Simulation summary

Within MACE-MPA-0 (machine-learned potential), alpha′-gallium(III) sulfide (Cc) is found to have a V/N of 23.0 Å^3/atom. When it is measured, the volume is 21.34 Å³/atom (294 K, diffraction).